DFT results

a (11-20)-oriented ordered MgS0.6Se0.4 surface (No. 160) (film thickness 8.2 Å) was studied in HSE06, where its theoretical smallest valence-to-conduction band gap at the same k-point equals 3.982 eV. A 2D sheet of zirconium triselenide (No. 11) (2 layers thick) was studied in r2SCAN+rVV10 (remark: doubtful: the gap is so narrow that the bands may be crossed or inverted), where its theoretical smallest valence-to-conduction band gap at the same k-point equals 0.516 eV. a (110)-oriented ordered Ge0.5Si0.5O2 surface (No. 20) (film thickness 15.2 Å) was studied in HSE06, where its theoretical smallest valence-to-conduction band gap at the same k-point equals 5.859 eV. Within HSEsol, TlGaSeTe (No. 160) is found to have a theoretical smallest valence-to-conduction band gap at the same k-point of 0.417 eV. Within HSE06@PBE, a (11-20)-oriented Ga2AlAs3 surface (No. 156) (film thickness 4.1 Å) is found to have a theoretical smallest valence-to-conduction band gap at the same k-point of 2.441 eV. a (001)-oriented t-lanthanum niobate surface (film thickness 11.7 Å) was studied in PBE, where its theoretical smallest valence-to-conduction band gap at the same k-point equals 3.998 eV. In the lab, LaNbO4 (C2/c) shows an optical gap of 4.35 eV (from a fit that allows for excitons, at an unstated temperature, by diffuse reflectance, on a powder). A 2D sheet of BiSbS3 (No. 11) (layer number N = 1) was studied in HSE06@PBE, where its theoretical smallest valence-to-conduction band gap at the same k-point equals 1.796 eV. Within HSE06@PBE, a 2D sheet of ordered W0.5Mo0.5Se2 (No. 51) (layer number N = 1) is found to have a theoretical smallest valence-to-conduction band gap at the same k-point of 2.025 eV. Measurements on bulk W0.5Mo0.5Se2 (alloy, P63/mmc) find a smallest direct gap of 1.6 eV (80 K, reflectance). ilmenite-type calcium tin oxide was studied in AM05, where its theoretical smallest valence-to-conduction band gap at the same k-point equals 3.377 eV. The (110) surface of zinc-blende AlAs (F-43m) (4.1 Å film) was studied in HSE06, where its theoretical smallest valence-to-conduction band gap at the same k-point equals 2.903 eV. Measurements on bulk AlAs (F-43m) find a smallest direct gap of 2.9 eV (300 K). Within HSE06, a (110)-oriented chalcopyrite copper indium sulfide surface (film thickness 9.9 Å) is found to have a theoretical smallest valence-to-conduction band gap at the same k-point of 1.611 eV. In the lab, bulk CuInS2 (chalcopyrite, I-42d) shows a band gap of 1.55 eV (single crystal, 4.2 K, photoluminescence). Within HSE06+D3(BJ), bismuth(III) telluride (No. 166) is found to have a theoretical smallest valence-to-conduction band gap at the same k-point of 0.552 eV. Experimentally, it has a smallest direct gap of 0.18 eV. Within PBE, the (11-20) surface of SrPbF4 (R-3m) (6.2 Å film) is found to have a theoretical smallest valence-to-conduction band gap at the same k-point of 4.586 eV. Within HSE06@PBE, the (100) surface of SrCl2 (Pnnm) (6.6 Å film) is found to have a theoretical smallest valence-to-conduction band gap at the same k-point of 6.426 eV. Experiment gives bulk SrCl2 (Fm-3m) a band gap of 7.5 eV (Cl K and L2). Within PBE, a (11-20)-oriented ordered CdSe0.5Te0.5 surface (No. 160) (film thickness 6.8 Å) is found to have a theoretical smallest valence-to-conduction band gap at the same k-point of 1.407 eV. Within HSE06, B20 iron monosilicide is found to have a theoretical smallest valence-to-conduction band gap at the same k-point of 1.525 eV. Experimentally, it has a smallest direct gap of 0.07 eV (cubic FeSi (B20), single crystal, 7 K, spectroscopic ellipsometry). A 2D sheet of InAlS3 (No. 8) (3 layers thick) was studied in HSE06@PBE, where its theoretical smallest valence-to-conduction band gap at the same k-point equals 2.458 eV. a (010)-oriented GeSiN2O surface (No. 8) (film thickness 7.5 Å) was studied in HSE06, where its theoretical smallest valence-to-conduction band gap at the same k-point equals 2.958 eV. Within PBE+D3, a (110)-oriented zinc-blende cadmium(II) oxide surface (film thickness 14.6 Å) is found to have a theoretical smallest valence-to-conduction band gap at the same k-point of 0.415 eV. As measured, CdO (Fm-3m) has a smallest direct gap of 2.29 eV (polycrystal, optical, degenerate n-type, annealed at 1000 C, Burstein shifted, photocurrent spectroscopy). a (10-10)-oriented 4H-zinc sulphide surface (No. 186) (film thickness 13.3 Å) was studied in PBEsol+D3, where its theoretical smallest valence-to-conduction band gap at the same k-point equals 2.039 eV. In the lab, bulk ZnS (4H, P63mc) shows a band gap of 3.85 eV. Within PBE, a (001)-oriented lithium magnesium nitride surface (No. 62) (film thickness 10.0 Å) is found to have a theoretical smallest valence-to-conduction band gap at the same k-point of 0.631 eV. In the lab, bulk LiMgN (alloy, Fm-3m) shows a band gap of 3.3 eV. Within PBEsol, a (11-20)-oriented Ga3PAsSb surface (No. 156) (film thickness 4.1 Å) is found to have a theoretical smallest valence-to-conduction band gap at the same k-point of 1.611 eV. Within HSE06@PBE, Al5InN6 (No. 157) is found to have a theoretical smallest valence-to-conduction band gap at the same k-point of 4.177 eV. Within PBE0@PBE, the (11-20) surface of NaSnP (P63mc) (3.9 Å film) is found to have a theoretical smallest valence-to-conduction band gap at the same k-point of 2.100 eV. a (010)-oriented ZnSnPAs surface (No. 9) (film thickness 4.1 Å) was studied in HSE03, where its theoretical smallest valence-to-conduction band gap at the same k-point equals 1.765 eV. Within HSE06@PBE, the (010) surface of Ga5P4As (Cm) (7.8 Å film) is found to have a theoretical smallest valence-to-conduction band gap at the same k-point of 2.162 eV. When GaP0.8As0.2 (alloy, F-43m) is measured, the smallest direct gap is 2.44 eV (polycrystal, 1e+17 carriers per cm³, 300 K, electroreflectance). Within HSE06+D4, a (010)-oriented ordered AlP0.5As0.5 surface (No. 8) (film thickness 6.0 Å) is found to have a theoretical smallest valence-to-conduction band gap at the same k-point of 1.007 eV. a (001)-oriented hafnia surface (No. 61) (film thickness 15.2 Å) was studied in optB88-vdW, where its theoretical smallest valence-to-conduction band gap at the same k-point equals 3.747 eV. Experiment gives bulk HfO2 (phase not stated) a smallest direct gap of 5.9 eV. Within PBE0, a 2D sheet of InGaSSe (No. 160) (2 layers thick) is found to have a theoretical smallest valence-to-conduction band gap at the same k-point of 2.768 eV. BiSbSeTe2 (R3m) was studied in PBE+D3(BJ), where its theoretical smallest valence-to-conduction band gap at the same k-point equals 0.223 eV. Within HSEsol, a 2D sheet of GeBiSbTe4 (No. 160) (layer number N = 1) is found to have a theoretical smallest valence-to-conduction band gap at the same k-point of 1.269 eV. In experiments on bulk GeBiSbTe4 (trigonal, R-3m), the band gap is 0.2 eV. a (11-20)-oriented ordered AlP0.5Sb0.5 surface (No. 160) (film thickness 10.3 Å) was studied in PBE, where its theoretical smallest valence-to-conduction band gap at the same k-point equals 0.843 eV.